PtKS6I (P312), in the KNiS6I lattice / PBEsol / mean distance to the nearest neighbour: 2.438 Å / mean distance from the Pt site to its 6 nearest neighbours: 2.335 Å
NaCl-type CdS / PBE / energy of formation: -0.50 eV/atom; vs observed: CdS (wurtzite, P63mc): formation enthalpy -144.3 kJ/mol (298 K)
ordered Sn0.5Si0.5O2 (Pmmm), at p = 5 GPa / PET-OMat-S (machine-learned potential) / volume: 10.2 Å³/atom
ordered Cd0.5Hg0.5S (Pmn2_1), in the CdHgSe2 lattice / Stillinger-Weber (force field) / bulk modulus: 46 GPa
zinc-blende ZnS (F-43m) / LDA (remark: doubtful: it includes the strain energy of another functional's geometry) / energy relative to the P63mc (form 1) structure: -1.80 meV/atom
InGaAsSb (Pmm2) / PBE+D3(BJ) / energy of formation: -0.13 eV/atom
CoZrP (F-43m) / PBEsol / lowest optical phonon at the zone centre (negative if imaginary): 266.8 cm⁻¹ / mean electronic relative permittivity: 17.46 / long-wavelength refractive index (mean over directions): 4.179 / birefringence (extraordinary less ordinary index): 0.000
rock-salt SrTe (Fm-3m), +2% uniaxial strain along [111] / PBE / energy relative to the unstrained cell: 1.783 meV/atom / uniaxial stress, positive in tension: 0.789 GPa
Ti2WHfSi4 (Pm) / PBEsol / density of states within about 0.2 eV of the Fermi level: 0.563 states/eV per atom
Si2GeO6 (C222) / PBEsol / volume: 14.7 Å³/atom
TiCaO3 (P4mm), in the PbTiO3 lattice / GLLB-SC (remark: doubtful) / hole mass (harmonic mean over directions): 1.774 m_e
NiS (Fm-3m), -1% equibiaxial strain in (001) / PBEsol / mean Fermi velocity: 7.105 10⁵ m/s / energy relative to the unstrained cell: 2.928 meV/atom / mean in-plane stress, positive in tension: -3.628 GPa
CsCl-type RbCl, +2.4% equibiaxial strain in (110) / PBEsol / lowest optical phonon at the zone centre (negative if imaginary): 77.68 cm⁻¹ / mean electronic relative permittivity: 2.708 / long-wavelength refractive index (mean over directions): 1.646; vs observed: unstrained RbCl (rock-salt, Fm-3m): electronic permittivity 2.18 (300 K); unstrained RbCl (rocksalt, Fm-3m): refractive index 1.49 (single crystal)
In3BiO6 (R3), -1% equibiaxial strain in (11-20) / PBEsol / lattice constant c: 14.59 Å / density: 8.016 g/cm³ / mean distance to the nearest neighbour: 2.153 Å / shortest distance from O to its first shell of neighbours: 2.111 Å / longest distance from O to its first shell of neighbours: 2.438 Å / strain normal to the (11-20) plane: 0.979 %
WTeMo2O12 (I4mm), +1% biaxial strain in the (001) plane / PBE / strain normal to the (001) plane: -0.257 %
Zn2HgS3 (P3m1) / Stillinger-Weber (force field) / bulk modulus: 85 GPa
WSnO5 (Pm), +1% equibiaxial strain in (001) / GW (G₀W₀@PBE) / computed band gap: 1.53 eV
TiS2 (P-3m1) / PBE / density of states within about 0.2 eV of the Fermi level: 0.175 states/eV per atom / mean Fermi velocity: 3.318 10⁵ m/s
NiCo2Ir (P4/mmm), at p = 4 GPa / PBE / computed band gap: 0.00 eV
CsCl-type CoSi / revPBE / volume: 10.9 Å³/atom
AuLaBaSi3 (Amm2) / rSCAN / density of states within about 0.4 eV of the Fermi level: 0.417 states/eV per atom
Mn5Cr3O12 (R-3) / PBE+U / largest spin moment on one atom: 4.700 μB
YInScN3 (P-3m1), +0.75% equibiaxial strain in (0001) / PBE / mean electron mass: 0.36 m_e
TaMnCuO4 (P4_322) / PBE+U / energy of formation: -2.36 eV/atom
AlScO3 (R3) / PBE (remark: doubtful) / mean electron mass: 2.34 m_e
B2PN, sheet, +3% biaxial strain in its plane / HSE03 / ionization energy: 5.61 eV
Cd3GeS4 (R3m) / r2SCAN / computed band gap: 0.00 eV
SnO2 (C2221) / PBEsol / computed smallest direct gap: 2.036 eV; vs observed: SnO2 (P42/mnm): band gap 3.5 eV (n-type electrode)
eskolaite (Cr2O3) / WC / net moment: 1.20 μB/atom
HfO2 (Pa-3) / MACE-MPA-0 (machine-learned potential) / longitudinal speed of sound in a polycrystal: 6.106 km/s / transverse speed of sound in a polycrystal: 3.217 km/s / elastic Debye temperature: 474.2 K; vs observed: HfO2 (P21/c): Debye temperature 484 K (polycrystal, from elastic constants, from sonic-resonance elastic moduli)
ordered Mg0.5Zn0.5O (R-3m), uniaxial [1-100] strain of +2%, laterally clamped / PBEsol / lowest optical phonon at the zone centre (negative if imaginary): 149.3 cm⁻¹
Pt2CoFe3 (P3m1) / PBEsol / volume: 12.8 Å³/atom